Relaxed structures from a DFT study of Sr on Ge's site in GeO2 (P3121)

They can include metastable forms and reference structures, such as a clean host or a free molecule. Learned potentials proposed many of the starting structures, and made any amorphous part.

A periodic cell (Ge23O48Sr, charge -2), relaxed in r2SCAN with forces of up to 0.27 eV/Å left:
72
Lattice="-4.9875 -8.6387 0 -9.9751 0 0 0 0 -11.3487" pbc="T T T"
Ge -3.79 -5.98 -11.246
O -4.373 -4.311 -10.991
Ge -10.773 -2.277 -10.921
O -9.325 -4.917 -10.74
O -1.443 -0.637 -10.735
O -6.268 -2.453 -10.174
O -8.489 -7.395 -10.042
O -4.316 -6.952 -9.937
O -11.494 -3.573 -9.903
Ge -5.399 -3.899 -9.609
Sr -7.941 -0.193 -9.556
Ge -10.437 -4.892 -9.359
Ge -2.451 -0.019 -9.448
O -6.457 -5.224 -9.054
O -9.56 -1.922 -9.084
O -3.52 -1.292 -8.901
O -11.311 -6.331 -8.834
O -6.517 -8.03 -8.094
O -4.427 -3.754 -8.138
O -9.479 -4.474 -7.906
Ge -5.983 -6.379 -7.781
Ge -8.979 -2.788 -7.676
O -6.503 -0.178 -7.583
Ge -3.636 -2.324 -7.486
O -7.218 -2.687 -7.36
Ge -11.043 -7.158 -7.25
O -4.346 -6.658 -7.164
O -9.315 -7.136 -6.91
O -2.074 -2.799 -6.843
O -6.858 -5.84 -6.305
O -4.601 -1.591 -6.224
O -9.486 -2.09 -6.124
Ge -6.393 -1.648 -6.138
O -11.864 -6.174 -6.007
Ge -8.453 -6.222 -5.676
Ge -3.622 -6.152 -5.632
Ge -11.107 -2.19 -5.469
O -4.108 -4.51 -5.235
O -7.123 -0.306 -5.231
O -9.313 -4.821 -5.051
O -1.53 -0.504 -5.139
O -6.361 -2.785 -4.64
O -14.022 -7.237 -4.283
O -8.484 -7.262 -4.246
O -11.29 -3.22 -4.051
Ge -5.231 -3.938 -3.966
Ge -13.008 -8.609 -3.777
Ge -7.458 -8.583 -3.753
Ge -10.239 -4.581 -3.547
O -6.247 -5.309 -3.436
O -9.032 -1.307 -3.187
O -3.399 -1.325 -3.238
O -11.285 -5.822 -2.933
O -11.875 -8.345 -2.482
O -4.199 -3.744 -2.52
O -6.475 -8.03 -2.409
O -9.057 -4.051 -2.327
Ge -5.989 -6.371 -2.06
Ge -8.541 -2.428 -1.893
Ge -3.232 -2.419 -1.848
O -6.781 -2.481 -1.638
Ge -11.23 -7.02 -1.491
O -4.343 -6.544 -1.5
O -9.443 -7.044 -1.384
O -1.64 -2.738 -1.181
O -6.94 -5.805 -0.663
O -4.162 -1.593 -0.59
Ge -5.901 -1.573 -0.376
O -12.009 -5.975 -0.263
O -9.159 -1.948 -0.301
O -11.375 -8.553 -0.074
Ge -8.513 -6.321 -0.085

A periodic cell (Ge23O48Sr), relaxed in r2SCAN with forces of up to 0.27 eV/Å left:
72
Lattice="-4.9875 -8.6387 0 -9.9751 0 0 0 0 -11.3487" pbc="T T T"
Ge -8.546 -6.137 -11.287
O -4.364 -4.171 -11.26
Ge -1.234 -2.066 -11.345
Ge -5.949 -1.779 -10.892
O -8.956 -4.532 -10.737
O -1.61 -0.449 -10.693
O -6.617 -0.137 -10.185
O -11.426 -3.256 -10.08
O -8.799 -7.326 -9.979
O -4.127 -6.273 -9.957
O -6.031 -2.98 -9.652
Ge -5.031 -4.534 -9.58
Ge -2.798 -0.011 -9.453
Sr -9.164 -0.015 -9.437
O -11.019 -5.693 -9.272
Ge -10.024 -4.14 -9.346
O -6.43 -5.438 -8.872
O -9.16 -2.401 -8.949
O -3.829 -1.331 -8.946
O -11.606 -8.529 -8.712
O -6.623 -8.217 -8.186
O -3.975 -4.13 -8.182
Ge -10.95 -6.879 -8.016
O -9.358 -4.51 -7.659
Ge -6.241 -6.59 -7.566
Ge -3.592 -2.518 -7.632
Ge -8.684 -2.897 -7.307
O -4.566 -7.042 -7.155
O -9.448 -7.225 -7.109
O -1.901 -2.571 -7.111
O -6.969 -2.826 -6.957
O -11.918 -6.395 -6.584
O -4.429 -1.886 -6.211
O -7.064 -6.063 -6.124
O -9.423 -1.756 -6.144
Ge -13.52 -6.372 -5.872
Ge -8.781 -6.276 -5.743
Ge -1.149 -1.887 -5.664
Ge -6.082 -2.06 -5.646
O -4.172 -4.807 -5.309
O -6.679 -0.468 -5.203
O -1.842 -0.341 -5.198
O -9.158 -4.649 -5.118
O -13.637 -7.329 -4.387
O -8.903 -7.297 -4.29
O -6.202 -3.074 -4.211
O -11.238 -2.908 -4.229
Ge -5.133 -4.429 -3.86
Ge -12.606 -8.624 -3.786
Ge -7.846 -8.613 -3.786
Ge -10.128 -4.172 -3.712
O -11.177 -5.537 -3.353
O -6.226 -5.702 -3.333
O -3.917 -1.286 -3.273
O -8.648 -1.272 -3.164
O -4.147 -3.946 -2.471
O -6.8 -8.272 -2.391
O -11.617 -8.16 -2.399
O -9.15 -3.805 -2.274
Ge -6.099 -6.734 -1.909
Ge -11.028 -6.571 -1.935
Ge -3.771 -2.325 -1.839
Ge -8.517 -2.249 -1.695
O -2.055 -2.541 -1.457
O -4.399 -6.885 -1.435
O -9.375 -6.756 -1.372
O -6.913 -2.236 -0.987
O -11.917 -5.828 -0.611
O -6.855 -6.074 -0.451
O -9.533 -1.608 -0.393
O -4.444 -1.425 -0.443
Ge -3.653 -5.772 -0.248

A periodic cell (Ge23O48Sr, charge +2), relaxed in r2SCAN with forces of up to 0.24 eV/Å left:
72
Lattice="-4.9875 -8.6387 0 -9.9751 0 0 0 0 -11.3487" pbc="T T T"
Ge -8.56 -6.169 -11.334
O -4.292 -4.383 -11.014
Ge -6.042 -1.72 -11.008
O -9.057 -4.554 -10.86
O -1.648 -0.395 -10.687
O -6.641 -0.149 -10.177
O -11.472 -3.231 -10.14
O -8.797 -7.248 -9.934
O -6.266 -2.922 -9.753
O -12.848 -6.413 -9.741
O -11.432 -6.094 -9.455
Ge -5.182 -4.274 -9.48
Ge -9.905 -3.795 -9.529
Sr -9.166 -0.002 -9.519
Ge -7.83 -8.625 -9.43
O -6.061 -5.765 -9.115
O -3.862 -1.324 -8.951
O -9.092 -2.323 -8.852
O -6.597 -0.127 -8.661
O -6.662 -8.261 -8.145
O -4.125 -4.016 -8.096
Ge -11.062 -7.081 -7.952
O -9.652 -4.543 -7.912
Ge -6.176 -6.655 -7.584
Ge -3.659 -2.41 -7.548
Ge -8.844 -3.074 -7.172
O -9.484 -7.236 -7.144
O -4.534 -7.088 -7.106
O -1.982 -2.477 -7.043
O -7.1 -3.027 -6.947
O -11.947 -6.369 -6.602
O -7.103 -5.925 -6.313
O -4.606 -1.82 -6.2
O -9.482 -1.826 -6.094
Ge -13.524 -6.357 -5.816
Ge -8.765 -6.268 -5.806
Ge -6.236 -2.181 -5.654
Ge -1.205 -1.829 -5.596
O -9.218 -4.566 -5.379
O -4.139 -4.772 -5.277
O -6.845 -0.582 -5.231
O -1.757 -0.238 -5.112
O -13.603 -7.275 -4.321
O -8.721 -7.114 -4.262
O -6.289 -3.192 -4.21
O -11.308 -2.928 -4.221
Ge -10.105 -4.155 -3.853
Ge -5.096 -4.428 -3.812
Ge -7.67 -0.014 -3.782
Ge -7.723 -8.462 -3.69
O -10.991 -5.647 -3.58
O -3.905 -1.084 -3.27
O -5.915 -5.858 -3.209
O -8.812 -1.177 -3.118
O -11.645 -8.16 -2.412
O -9.106 -3.826 -2.42
O -4.226 -3.833 -2.398
O -6.71 -8.244 -2.243
Ge -10.952 -6.579 -2.093
Ge -3.789 -2.199 -1.913
Ge -5.939 -6.751 -1.695
Ge -8.601 -2.262 -1.747
O -2.083 -2.449 -1.53
O -9.381 -6.88 -1.37
O -6.971 -2.186 -1.091
O -11.826 -5.553 -0.936
O -4.389 -7.046 -0.799
O -6.882 -5.949 -0.445
O -4.451 -1.5 -0.403
O -9.563 -1.72 -0.345
Ge -13.307 -5.786 -0.082
Ge -1.325 -1.989 -0.053

A periodic cell (Ge23O48Sr, charge +2, atomic moments summing to 1.7 μB), relaxed in r2SCAN with forces of up to 0.71 eV/Å left:
72
Lattice="-4.9875 -8.6387 0 -9.9751 0 0 0 0 -11.3487" pbc="T T T"
Ge -8.558 -6.192 -11.335
O -6.714 -0.284 -11.078
O -4.342 -4.577 -10.982
O -8.985 -4.573 -10.824
O -1.581 -0.403 -10.615
O -11.421 -3.132 -10.113
O -11.866 -8.495 -9.857
O -8.822 -7.276 -9.945
O -13.495 -6.984 -9.911
O -6.172 -2.851 -9.848
Ge -5.193 -4.288 -9.466
Ge -10.052 -4.093 -9.501
Ge -7.823 -8.598 -9.426
O -11.085 -5.621 -9.167
Sr -9.445 -0.248 -8.952
O -6.317 -5.538 -8.924
O -9.021 -2.598 -8.939
O -3.864 -1.284 -8.937
O -6.733 -8.149 -8.073
O -4.126 -3.994 -8.095
O -9.549 -4.517 -7.641
Ge -3.63 -2.392 -7.57
Ge -6.191 -6.552 -7.491
Ge -10.727 -5.946 -7.489
Ge -8.674 -2.994 -7.226
O -4.509 -6.975 -7.081
O -1.925 -2.474 -7.128
O -6.96 -2.92 -6.915
O -9.554 -7.065 -6.789
O -11.977 -5.753 -6.299
O -9.455 -1.721 -6.261
O -4.489 -1.767 -6.173
O -6.987 -5.93 -6.081
Ge -3.604 -6.201 -5.742
Ge -1.155 -1.852 -5.661
Ge -6.122 -2.048 -5.596
Ge -8.612 -6.268 -5.492
O -4.376 -4.701 -5.256
O -6.826 -0.468 -5.272
O -1.721 -0.268 -5.158
O -9.131 -4.603 -5.112
O -13.66 -7.248 -4.336
O -11.3 -2.946 -4.298
O -8.725 -7.257 -4.065
O -6.277 -3.001 -4.125
Ge -12.677 -8.611 -3.808
Ge -5.263 -4.396 -3.757
Ge -7.681 -8.625 -3.693
Ge -10.203 -4.204 -3.742
O -11.153 -5.64 -3.421
O -3.783 -1.331 -3.37
O -6.268 -5.734 -3.235
O -8.776 -1.239 -3.231
O -11.618 -8.228 -2.449
O -4.174 -4.009 -2.414
O -6.678 -8.344 -2.272
O -9.254 -3.845 -2.308
Ge -11.011 -6.642 -1.976
Ge -3.583 -2.412 -2.002
Ge -6.032 -6.762 -1.814
Ge -8.609 -2.282 -1.818
O -1.89 -2.535 -1.543
O -4.345 -6.964 -1.361
O -9.38 -6.903 -1.371
O -6.925 -2.558 -1.36
O -11.848 -5.812 -0.66
O -4.329 -1.692 -0.545
O -6.849 -6.106 -0.399
O -9.446 -1.639 -0.39
Ge -13.474 -6.081 -0.074
Ge -1.187 -1.962 -0.051
Ge -5.953 -2.037 -0.019

A periodic cell (Ge23O48Sr, charge +4), relaxed in r2SCAN with forces of up to 0.64 eV/Å left:
72
Lattice="-4.9875 -8.6387 0 -9.9751 0 0 0 0 -11.3487" pbc="T T T"
O -4.535 -4.5 -10.911
O -9.026 -4.643 -10.794
O -1.427 -0.315 -10.756
O -11.417 -3.041 -10.373
O -8.754 -7.358 -9.988
O -12.234 -7.764 -9.883
O -13.49 -6.926 -9.93
O -6.257 -2.91 -9.935
Ge -2.733 -0.061 -9.548
Ge -9.855 -4.349 -9.291
O -10.409 -2.641 -9.293
Ge -5.403 -4.308 -9.243
O -3.701 -1.453 -9.107
O -6.276 -5.779 -8.967
O -11.21 -5.394 -8.943
Sr -9.245 -0.468 -8.829
O -11.976 -8.002 -8.522
O -6.668 -8.353 -8.122
O -4.284 -3.986 -7.958
O -8.722 -4.373 -7.929
Ge -11.181 -6.577 -7.658
Ge -3.633 -2.377 -7.6
Ge -6.22 -6.756 -7.486
O -9.574 -7.021 -7.065
O -4.548 -7.072 -7.004
O -2.017 -2.696 -7.017
O -6.902 -2.746 -6.758
Ge -8.531 -3.32 -6.555
O -9.501 -1.836 -6.444
O -4.439 -1.492 -6.307
O -12.009 -6.059 -6.216
O -7.07 -5.972 -6.176
Ge -8.733 -6.303 -5.701
Ge -1.188 -1.842 -5.74
Ge -3.678 -6.295 -5.641
Ge -5.964 -1.833 -5.526
O -9.156 -4.533 -5.25
O -1.682 -0.213 -5.291
O -4.278 -4.703 -5.199
O -6.707 -0.282 -5.169
O -11.214 -2.842 -4.293
O -13.802 -7.329 -4.223
O -8.8 -7.216 -4.223
O -6.122 -2.876 -4.12
Ge -7.673 -8.529 -3.851
Ge -12.667 -8.58 -3.721
Ge -5.198 -4.324 -3.745
Ge -10.217 -4.142 -3.71
O -3.717 -1.285 -3.51
O -11.141 -5.595 -3.441
O -6.275 -5.625 -3.28
O -8.552 -1.409 -3.265
O -6.711 -8.264 -2.393
O -11.738 -8.131 -2.292
O -9.154 -3.927 -2.348
O -4.145 -3.928 -2.347
Ge -3.431 -2.314 -2.128
Ge -6.076 -6.695 -1.894
Ge -11.044 -6.555 -1.944
Ge -8.366 -2.424 -1.834
O -1.726 -2.469 -1.711
O -9.407 -6.862 -1.401
O -4.395 -6.87 -1.373
O -6.734 -2.949 -1.438
O -11.895 -5.654 -0.652
O -4.243 -1.78 -0.621
O -6.859 -6.038 -0.463
O -9.213 -1.671 -0.456
Ge -10.966 -1.805 -0.271
Ge -5.521 -2.901 -0.201
Ge -3.559 -5.95 -0.146
Ge -8.54 -6.243 -0.008

A periodic cell (Ge23O48Sr, charge -1, atomic moments summing to 0.8 μB), relaxed in r2SCAN with forces of up to 0.13 eV/Å left:
72
Lattice="-4.9875 -8.6387 0 -9.9751 0 0 0 0 -11.3487" pbc="T T T"
Ge -8.56 -6.144 -11.27
O -4.242 -4.122 -11.272
Ge -11.17 -2.076 -11.341
Ge -6.066 -1.827 -11.123
O -9.016 -4.554 -10.725
O -1.595 -0.448 -10.736
O -6.848 -0.323 -10.634
O -11.418 -3.259 -10.078
O -4.23 -6.246 -9.984
O -8.752 -7.309 -9.949
O -6.066 -2.988 -9.817
Ge -5.046 -4.48 -9.625
Sr -13.958 -8.634 -9.458
Ge -7.724 -8.633 -9.458
Ge -10.036 -4.149 -9.294
O -11.055 -5.644 -9.103
O -3.767 -1.31 -8.954
O -9.208 -2.385 -8.939
O -6.427 -5.362 -8.825
O -11.834 -8.307 -8.283
O -6.563 -8.184 -8.196
O -4.016 -4.075 -8.202
Ge -11.046 -6.805 -7.797
O -9.23 -4.508 -7.652
Ge -6.174 -6.558 -7.576
Ge -3.566 -2.488 -7.646
Ge -8.62 -2.873 -7.336
O -4.496 -6.972 -7.139
O -1.876 -2.587 -7.123
O -9.475 -7.192 -7.021
O -6.902 -2.736 -7.019
O -11.884 -6.102 -6.352
O -4.384 -1.835 -6.214
O -6.999 -6.092 -6.105
O -9.378 -1.818 -6.103
Ge -13.526 -6.308 -5.794
Ge -8.711 -6.291 -5.71
Ge -6.05 -1.98 -5.679
Ge -11.088 -1.942 -5.666
O -4.261 -4.771 -5.281
O -6.667 -0.407 -5.188
O -1.748 -0.378 -5.178
O -9.138 -4.69 -5.074
O -13.696 -7.341 -4.361
O -8.818 -7.318 -4.257
O -11.293 -3.011 -4.276
O -6.241 -3.006 -4.253
Ge -5.215 -4.374 -3.847
Ge -7.666 -0.002 -3.785
Ge -2.783 -0.007 -3.782
Ge -10.196 -4.273 -3.726
O -11.221 -5.642 -3.321
O -6.308 -5.638 -3.297
O -3.826 -1.337 -3.311
O -8.704 -1.306 -3.213
O -4.159 -3.961 -2.496
O -6.739 -8.269 -2.385
O -11.664 -8.233 -2.376
O -9.25 -3.873 -2.289
Ge -11.042 -6.661 -1.888
Ge -6.108 -6.701 -1.902
Ge -3.731 -2.363 -1.854
Ge -8.546 -2.333 -1.775
O -4.398 -6.826 -1.463
O -2.019 -2.563 -1.458
O -9.378 -6.812 -1.347
O -6.907 -2.541 -1.21
O -11.899 -5.898 -0.555
O -4.497 -1.444 -0.556
O -6.871 -6.047 -0.449
O -9.494 -1.663 -0.435
Ge -3.642 -5.761 -0.239

A periodic cell (Ge23O48Sr, charge +1, atomic moments summing to 0.9 μB), relaxed in r2SCAN with forces of up to 0.45 eV/Å left:
72
Lattice="-4.9875 -8.6387 0 -9.9751 0 0 0 0 -11.3487" pbc="T T T"
Ge -8.568 -6.167 -11.329
Ge -1.257 -2.093 -11.337
O -4.387 -4.378 -11.074
Ge -5.995 -1.688 -11.008
O -9.02 -4.579 -10.752
O -1.583 -0.477 -10.657
O -6.636 -0.101 -10.223
O -11.505 -3.329 -10.114
O -8.777 -7.332 -9.99
O -13.244 -6.51 -9.791
O -6.236 -2.86 -9.733
Ge -5.202 -4.273 -9.503
O -11.077 -5.813 -9.351
Ge -10.08 -4.168 -9.379
Sr -9.163 -0.173 -9.408
Ge -2.794 -0.02 -9.444
O -6.16 -5.698 -9.086
O -9.283 -2.507 -8.856
O -3.825 -1.344 -8.944
O -11.576 -8.632 -8.746
O -6.63 -8.254 -8.154
O -4.152 -4.03 -8.102
Ge -11.016 -6.968 -8.022
O -9.412 -4.668 -7.721
Ge -6.185 -6.635 -7.581
Ge -3.634 -2.442 -7.554
Ge -8.799 -3.05 -7.203
O -9.501 -7.292 -7.127
O -4.548 -7.074 -7.085
O -7.06 -2.889 -6.965
O -1.96 -2.572 -7.035
O -11.932 -6.361 -6.613
O -7.105 -5.93 -6.291
O -4.534 -1.81 -6.188
O -9.471 -1.791 -6.128
Ge -8.809 -6.212 -5.867
Ge -13.505 -6.343 -5.825
Ge -6.183 -2.098 -5.651
Ge -1.188 -1.84 -5.615
O -4.117 -4.754 -5.287
O -9.165 -4.536 -5.266
O -6.791 -0.509 -5.202
O -1.815 -0.26 -5.188
O -13.614 -7.265 -4.325
O -8.812 -7.133 -4.338
O -6.246 -3.12 -4.218
O -11.271 -2.889 -4.201
Ge -12.654 -8.627 -3.762
Ge -7.8 -8.461 -3.777
Ge -5.086 -4.39 -3.833
Ge -10.109 -4.145 -3.791
O -11.07 -5.59 -3.519
O -6.013 -5.775 -3.287
O -3.908 -1.129 -3.291
O -8.756 -1.221 -3.133
O -11.665 -8.132 -2.381
O -4.186 -3.836 -2.417
O -6.771 -8.214 -2.349
O -9.129 -3.825 -2.342
Ge -11.005 -6.54 -2.04
Ge -3.727 -2.209 -1.909
Ge -6.003 -6.723 -1.802
Ge -8.561 -2.261 -1.718
O -2.026 -2.454 -1.501
O -9.4 -6.83 -1.388
O -4.405 -7.007 -1.054
O -6.915 -2.173 -1.1
O -11.881 -5.571 -0.849
O -6.893 -5.975 -0.48
O -4.403 -1.481 -0.412
O -9.516 -1.729 -0.321
Ge -3.448 -5.833 -0.09

A periodic cell (Ge23O48Sr, charge +3, atomic moments summing to 2.5 μB), relaxed in r2SCAN with forces of up to 0.41 eV/Å left:
72
Lattice="-4.9875 -8.6387 0 -9.9751 0 0 0 0 -11.3487" pbc="T T T"
Ge -8.57 -6.175 -11.3
Ge -6.142 -1.796 -11.194
O -9.031 -4.537 -10.879
O -4.145 -4.394 -10.924
O -1.641 -0.382 -10.797
O -6.802 -0.23 -10.64
O -11.302 -3.159 -10.069
O -8.742 -7.226 -9.895
O -6.289 -2.934 -9.86
Ge -7.774 -8.626 -9.489
O -12.495 -6.108 -9.494
Ge -5.201 -4.261 -9.512
Ge -9.725 -3.727 -9.494
Sr -13.939 -8.5 -9.394
O -6.073 -5.752 -9.152
O -11.346 -6.047 -9.102
O -3.799 -1.338 -9.026
O -8.918 -2.216 -8.91
O -6.61 -8.268 -8.187
O -4.202 -3.981 -8.086
O -6.943 -0.125 -8.033
O -9.418 -4.455 -7.878
Ge -6.207 -6.642 -7.621
Ge -3.592 -2.397 -7.625
Ge -8.687 -2.931 -7.238
O -4.532 -6.946 -7.116
O -1.926 -2.572 -7.11
Ge -11.22 -7.797 -6.814
O -9.52 -7.351 -6.847
O -6.985 -3.03 -6.819
O -7.093 -5.953 -6.297
O -4.491 -1.702 -6.262
O -11.969 -6.31 -6.209
O -9.426 -1.772 -6.13
Ge -8.717 -6.276 -5.686
Ge -3.675 -6.301 -5.708
Ge -6.083 -2.079 -5.661
Ge -1.162 -1.883 -5.679
O -9.201 -4.613 -5.274
O -6.669 -0.372 -5.275
O -4.215 -4.706 -5.17
O -1.805 -0.303 -5.242
O -13.831 -7.367 -4.302
O -11.31 -2.922 -4.261
O -8.743 -7.188 -4.161
O -6.124 -2.892 -4.092
Ge -12.704 -8.604 -3.776
Ge -7.766 -8.609 -3.811
Ge -5.261 -4.386 -3.796
Ge -10.193 -4.217 -3.849
O -11.147 -5.66 -3.51
O -3.863 -1.31 -3.366
O -6.325 -5.676 -3.331
O -8.657 -1.361 -3.32
O -6.743 -8.34 -2.382
O -11.651 -8.189 -2.435
O -9.214 -3.912 -2.408
O -4.217 -3.988 -2.29
Ge -10.997 -6.596 -2.026
Ge -6.181 -6.748 -1.919
Ge -8.575 -2.365 -1.858
Ge -3.725 -2.21 -1.879
O -4.468 -6.769 -1.424
O -2.084 -2.629 -1.433
O -9.437 -6.896 -1.307
O -6.925 -2.491 -1.276
Ge -3.667 -5.267 -0.985
O -11.953 -5.657 -0.853
O -6.909 -6.016 -0.506
O -9.501 -1.681 -0.498
O -4.497 -1.529 -0.471
Ge -1.217 -1.992 -0.05

A periodic cell (Ge23O48Sr, charge +2), relaxed in r2SCAN with forces of up to 0.24 eV/Å left:
72
Lattice="-4.9875 -8.6387 0 -9.9751 0 0 0 0 -11.3487" pbc="T T T"
Ge -8.567 -6.175 -11.306
O -4.493 -4.585 -10.976
O -1.615 -0.253 -10.903
O -9.035 -4.552 -10.846
O -11.468 -3.013 -10.352
O -6.189 -2.935 -10.109
O -8.713 -7.234 -9.884
O -13.492 -7.037 -9.91
O -12.168 -7.813 -9.801
Ge -10.211 -4.032 -9.639
Ge -7.681 -8.609 -9.518
Ge -5.36 -4.282 -9.328
O -11.209 -5.371 -9.106
O -3.73 -1.301 -9.045
O -6.29 -5.681 -8.906
O -9.359 -2.877 -8.602
O -11.81 -7.859 -8.457
Sr -8.963 -0.496 -8.434
O -6.493 -8.301 -8.194
O -4.197 -3.957 -8.081
Ge -10.853 -6.384 -7.708
Ge -3.64 -2.337 -7.621
Ge -6.111 -6.715 -7.467
O -9.175 -5.115 -7.403
O -1.992 -2.55 -7.079
O -4.425 -6.991 -6.997
O -7.131 -2.891 -7
Ge -8.848 -3.412 -6.915
O -9.662 -7.4 -6.839
O -11.874 -5.83 -6.344
O -4.595 -1.698 -6.305
O -9.512 -1.888 -6.163
O -6.969 -6.111 -6.089
Ge -8.739 -6.192 -5.845
Ge -13.451 -6.194 -5.684
Ge -6.215 -2.033 -5.729
Ge -1.233 -1.87 -5.637
O -6.929 -0.469 -5.33
O -1.729 -0.227 -5.268
O -4.18 -4.655 -5.171
O -9.073 -4.455 -5.124
O -13.627 -7.235 -4.268
O -8.783 -7.039 -4.254
O -11.399 -2.981 -4.283
O -6.267 -2.988 -4.256
Ge -7.756 -8.402 -3.896
Ge -12.667 -8.638 -3.793
Ge -5.213 -4.306 -3.788
Ge -10.198 -4.158 -3.741
O -3.773 -1.185 -3.523
O -11.155 -5.596 -3.415
O -6.208 -5.632 -3.252
O -8.682 -1.312 -3.172
O -11.612 -8.217 -2.433
O -6.783 -8.219 -2.424
O -9.274 -3.875 -2.279
O -4.292 -3.767 -2.316
Ge -3.407 -2.194 -2.151
Ge -11.004 -6.626 -1.992
Ge -6.102 -6.703 -1.863
Ge -8.459 -2.388 -1.786
O -1.71 -2.354 -1.744
O -6.782 -2.85 -1.528
O -4.427 -6.953 -1.344
O -9.402 -6.906 -1.327
O -11.898 -5.792 -0.678
O -4.238 -1.759 -0.625
O -6.887 -5.968 -0.466
Ge -5.47 -2.992 -0.395
O -9.268 -1.672 -0.368
Ge -1.062 -1.804 -0.2
Ge -3.539 -6.081 -0.112

A periodic cell (Ge23O48Sr, charge +4), relaxed in HSE06 with forces of up to 0.35 eV/Å left:
72
Lattice="-4.9875 -8.6387 0 -9.9751 0 0 0 0 -11.3487" pbc="T T T"
O -4.558 -4.499 -10.935
O -1.42 -0.347 -10.752
O -9.033 -4.707 -10.745
O -11.373 -3.021 -10.384
O -8.709 -7.393 -10.028
O -12.246 -7.684 -9.878
O -13.492 -6.902 -9.947
O -6.218 -2.9 -9.934
Ge -2.695 -0.053 -9.556
Ge -9.835 -4.376 -9.267
Ge -5.352 -4.271 -9.263
O -10.414 -2.697 -9.345
O -3.644 -1.407 -9.063
O -6.224 -5.708 -8.951
O -11.177 -5.391 -8.899
Sr -9.24 -0.495 -8.792
O -12.028 -7.943 -8.532
O -6.632 -8.287 -8.175
O -4.258 -3.922 -8
O -8.74 -4.334 -7.914
Ge -11.205 -6.569 -7.645
Ge -3.631 -2.34 -7.589
Ge -6.191 -6.718 -7.529
O -9.62 -7.001 -7.054
O -4.568 -7.067 -6.994
O -2.047 -2.648 -6.981
O -6.953 -2.755 -6.686
Ge -8.551 -3.345 -6.52
O -9.53 -1.895 -6.405
O -4.499 -1.52 -6.332
O -12.049 -6.093 -6.229
O -7.09 -6.02 -6.234
Ge -8.715 -6.347 -5.736
Ge -1.19 -1.887 -5.698
Ge -3.688 -6.331 -5.641
Ge -5.981 -1.855 -5.515
O -9.135 -4.582 -5.25
O -4.286 -4.766 -5.199
O -1.678 -0.289 -5.244
O -6.688 -0.323 -5.121
O -13.772 -7.372 -4.257
O -8.749 -7.239 -4.276
O -11.18 -2.914 -4.297
O -6.039 -2.879 -4.119
Ge -7.658 -8.537 -3.847
Ge -5.147 -4.319 -3.758
Ge -12.649 -8.588 -3.714
Ge -10.19 -4.188 -3.717
O -3.696 -1.252 -3.461
O -11.093 -5.615 -3.418
O -6.225 -5.573 -3.256
O -8.515 -1.394 -3.239
O -6.708 -8.197 -2.434
O -9.134 -3.908 -2.393
O -4.083 -3.908 -2.408
O -11.762 -8.095 -2.302
Ge -3.442 -2.305 -2.12
Ge -6.095 -6.659 -1.908
Ge -11.075 -6.551 -1.929
Ge -8.384 -2.424 -1.849
O -1.762 -2.388 -1.696
O -9.474 -6.84 -1.356
O -6.779 -2.927 -1.398
O -4.456 -6.854 -1.337
O -11.965 -5.659 -0.691
O -4.288 -1.813 -0.646
O -6.916 -6.04 -0.51
O -9.242 -1.711 -0.489
Ge -10.969 -1.805 -0.275
Ge -3.595 -5.946 -0.157
Ge -5.564 -2.88 -0.202
Ge -8.555 -6.264 -0.01

A periodic cell (Ge23O48Sr, charge +3, net moment 3 μB), relaxed in HSE06 with forces of up to 0.57 eV/Å left:
72
Lattice="-4.9875 -8.6387 0 -9.9751 0 0 0 0 -11.3487" pbc="T T T"
Ge -8.594 -6.19 -11.3
Ge -6.161 -1.884 -11.313
O -4.187 -4.437 -10.919
O -9.004 -4.577 -10.825
O -1.628 -0.413 -10.791
O -6.871 -0.316 -10.813
O -11.224 -3.139 -10.083
O -8.704 -7.258 -9.933
O -6.259 -2.918 -9.927
Ge -7.722 -8.609 -9.497
O -12.45 -6.108 -9.485
Ge -5.199 -4.223 -9.512
Ge -9.679 -3.708 -9.5
Sr -13.872 -8.491 -9.266
O -11.344 -5.99 -9.089
O -6.075 -5.668 -9.102
O -3.738 -1.282 -8.996
O -8.849 -2.215 -8.935
O -6.563 -8.196 -8.236
O -4.21 -3.894 -8.126
O -9.406 -4.378 -7.881
O -6.953 -0.053 -7.946
Ge -6.196 -6.601 -7.624
Ge -3.604 -2.346 -7.624
Ge -8.655 -2.886 -7.265
O -4.554 -6.892 -7.082
O -1.973 -2.554 -7.089
O -9.562 -7.331 -6.776
O -7.001 -2.982 -6.774
Ge -11.237 -7.769 -6.75
O -7.123 -5.976 -6.33
O -4.52 -1.697 -6.28
O -9.462 -1.79 -6.184
O -12.001 -6.315 -6.149
Ge -8.696 -6.308 -5.657
Ge -3.688 -6.318 -5.673
Ge -1.157 -1.933 -5.687
Ge -6.079 -2.052 -5.647
O -9.203 -4.691 -5.231
O -6.65 -0.378 -5.206
O -1.767 -0.376 -5.214
O -4.221 -4.754 -5.116
O -13.833 -7.412 -4.317
O -11.275 -2.99 -4.309
O -8.66 -7.232 -4.17
O -6.067 -2.889 -4.116
Ge -10.2 -4.275 -3.856
Ge -12.715 -8.612 -3.759
Ge -7.711 -8.637 -3.818
Ge -5.26 -4.375 -3.787
O -11.133 -5.686 -3.468
O -6.329 -5.62 -3.3
O -8.64 -1.366 -3.325
O -3.783 -1.321 -3.349
O -6.717 -8.308 -2.413
O -11.713 -8.161 -2.418
O -9.25 -3.906 -2.44
O -4.2 -3.984 -2.294
Ge -11.054 -6.597 -1.992
Ge -6.211 -6.727 -1.94
Ge -8.614 -2.386 -1.905
Ge -3.683 -2.228 -1.895
O -4.526 -6.723 -1.444
O -2.082 -2.611 -1.392
O -6.984 -2.561 -1.332
O -9.531 -6.873 -1.247
Ge -3.715 -5.267 -0.981
O -12.03 -5.668 -0.867
O -6.975 -6.047 -0.552
O -9.51 -1.704 -0.559
O -4.54 -1.593 -0.545
Ge -1.184 -1.986 -0.048
